- CsK2LuNb2O8 (space group No. 147): r2SCAN meta-GGA atomic volume 18.0 Å³/atom
- TiTaVB6 (space group No. 187): r2SCAN meta-GGA atomic volume 8.5 Å³/atom
- W2Mn3Ge (space group No. 194): r2SCAN meta-GGA atomic volume 13.3 Å³/atom
- Li2HfO3 (space group No. 15): r2SCAN meta-GGA atomic volume 9.9 Å³/atom
- Zn2Mn3Cr4SbS8 (space group P31m): r2SCAN meta-GGA atomic volume 17.3 Å³/atom
- Cd7SnTe8 (space group No. 216): r²SCAN+rVV10 atomic volume 36.0 Å³/atom
- Na5Mg6Zn4Al5S20 (space group Cm): r2SCAN meta-GGA atomic volume 20.0 Å³/atom
- TiO2(B) (space group No. 12): r2SCAN meta-GGA atomic volume 11.9 Å³/atom [observed: TiO2 (P42/mnm): volume = 10.39 Å³/atom (300 K, diffraction)]
- BeGeN2 (space group P41212): r2SCAN meta-GGA atomic volume 9.6 Å³/atom
- BaZnO2 (space group P3121): r2SCAN meta-GGA atomic volume 16.8 Å³/atom [observed: volume = 16.84 Å³/atom (diffraction)]
- Tl2BeIn4F8 (space group No. 118): r²SCAN+rVV10 atomic volume 21.0 Å³/atom
- rosiaite (PbSb2O6): r2SCAN meta-GGA atomic volume 14.7 Å³/atom [observed: volume = 14.54 Å³/atom (diffraction)]
- SiO2 (space group No. 217): r2SCAN meta-GGA atomic volume 18.7 Å³/atom [observed: SiO2 (P3221): volume = 12.57 Å³/atom (diffraction)]
- TaTe (space group No. 62), NSP calculation: r²SCAN+rVV10 atomic volume 21.7 Å³/atom
- MgTa4N3 (space group No. 194): r2SCAN meta-GGA atomic volume 12.6 Å³/atom
- NiCuAl3 (space group P2/m): r2SCAN meta-GGA atomic volume 14.0 Å³/atom
- Ta3GeC2 (space group P63/mmc): r2SCAN meta-GGA atomic volume 13.1 Å³/atom
- Ti4Ga2N (space group No. 123): r2SCAN meta-GGA atomic volume 14.2 Å³/atom
- Mg4Zn4TeS7 (space group No. 115): r2SCAN meta-GGA atomic volume 22.2 Å³/atom
- Co3Ni5 (space group No. 10): r2SCAN meta-GGA atomic volume 10.6 Å³/atom
- SrPtIn2 (space group Cmcm): r2SCAN meta-GGA atomic volume 24.6 Å³/atom
- beta-TeO3: r²SCAN+rVV10 atomic volume 11.3 Å³/atom [observed: volume = 11.35 Å³/atom (diffraction)]
- monoclinic HfO2 (space group P21/c): r2SCAN meta-GGA atomic volume 11.5 Å³/atom [observed: volume = 11.53 Å³/atom (diffraction)]
- Ho2PtAl3 (space group No. 194): r2SCAN meta-GGA atomic volume 18.9 Å³/atom
- B33 HfNi (space group No. 63): r2SCAN meta-GGA atomic volume 15.9 Å³/atom
- TiW (space group No. 221): r2SCAN meta-GGA atomic volume 15.8 Å³/atom
- Mg2Zn2InNS4 (space group No. 156): r2SCAN meta-GGA atomic volume 18.0 Å³/atom
- Co3Si5Sb (space group No. 164): r2SCAN meta-GGA atomic volume 14.3 Å³/atom
- inverse spinel Mg2SnO4 (space group No. 74): r2SCAN meta-GGA atomic volume 11.5 Å³/atom
- orthorhombic CaHfO3 (space group Pnma): r2SCAN meta-GGA atomic volume 12.7 Å³/atom
- Y3CoNi2Al3 (space group No. 189): DFT (PBEsol) atomic volume 17.5 Å³/atom
- Ti3InB4 (space group No. 187): r2SCAN meta-GGA atomic volume 11.2 Å³/atom